TiGe2O6 (C2/c)
functional: r²SCAN
mean atomic volume: 15 Å^3/atom

HfTi2O (Cmmm), (021) facet
functional: r²SCAN
E_vac − EF: 3.8 eV

CsNbO3 (Fd-3m)
functional: r²SCAN+rVV10
mean atomic volume: 16 Å^3/atom
experimental value: CsNbO3 (P21/c): volume 18.67 Å³/atom (diffraction)

KWO3 (Pm-3m), (310) facet
functional: r²SCAN+rVV10
E_surf: 1.4 J m-2

Ir2GaAl (P4/mmm)
functional: r²SCAN
mean atomic volume: 14 Å^3/atom

AgCuSnTe3 (P21/m)
functional: r²SCAN+rVV10
ρ: 7.15 g cm⁻³
decomposition energy (negative if stable): 84 meV/atom
E_coh per atom: 3.13 eV atom⁻¹
density of states at the Fermi level: 0.46 per eV per atom

Mg38TeSe31S6 (P-6)
functional: r²SCAN
bulk modulus K: 67 GPa

NbNi2Pd (I4/mmm), neutral niobium vacancy (VNb), niobium chemical potential at its upper limit
functional: r²SCAN+rVV10
energy of formation: 2.8 eV

Ca2LaCu4 (R-3m)
functional: r²SCAN+rVV10
ΔHf: -0.1 eV atom⁻¹

RbAgTe (P-1), (001) facet
functional: r²SCAN+rVV10
E_surf: 0.3 J m-2

Hf2GaAl (C2/m)
functional: r²SCAN
mean atomic volume: 19 Å^3/atom

KCuThS3 (Cmcm)
functional: HSE06
theoretical Eg^dir: 3.03 eV
theoretical E_gap with SO coupling: 2.98 eV
experimental value: band gap 2.95 eV (optical measurement), optical gap 2.95 eV (at an unstated temperature, by optical spectroscopy)

CsSc2ThTe2 (P-3m1), (0001) surface
functional: r²SCAN
E_surf: 0.3 J m-2

MgGeTeO6 (P42nm)
functional: r²SCAN+rVV10, averaged at 300 K
average hole effective mass: 1.60 m₀

YMn3O5 (P63/mmc)
functional: r²SCAN
flatness of the equilibrium crystal shape: 1
formation energy E_f of 5 nm NPs: -2.394 eV atom⁻¹

Ir2Ga2Sn (Pbcn), (201) facet
functional: r²SCAN
E_surf: 1.5 J m-2

Y7Ir6 (R-3m), no spin
functional: r²SCAN
ρ: 10.83 g cm⁻³
E_coh per atom: 6.29 eV atom⁻¹
density of states at the Fermi level: 0.273 per eV per atom

NbKrF7 (P21/c)
functional: r²SCAN+rVV10
mean atomic volume: 16 Å^3/atom

SrCaHf2O6 (R3), (01-12) facet
functional: r²SCAN+rVV10
E_surf: 1.5 J m-2

YbGaAlSe2S2 (P4)
functional: r²SCAN
electronic dielectric permittivity εel (r2SCAN meta-GGA): 6.91

Pt2SbAs3 (P21)
functional: HSE06
theoretical E_gap: 0.1 eV

alpha-tin(II) oxide (P4/nmm), (001) facet
functional: r²SCAN
E_surf: 0.1 J m-2

inverse perovskite La3SnN
functional: r²SCAN
surface energy weighted by Wulff facet area fractions: 0.88 J m-2
relative area of the most exposed facet family in the Wulff construction: 41 %
flatness of the equilibrium crystal shape: 1
elongation of the crystal's equilibrium form: 1
Wulff crystal sphericity: 0.96
formation energy E_f of 5 nm NPs: -0.962 eV atom⁻¹

CuGaCl4 (P-42c)
functional: r²SCAN+rVV10
ΔHf: -1.2 eV atom⁻¹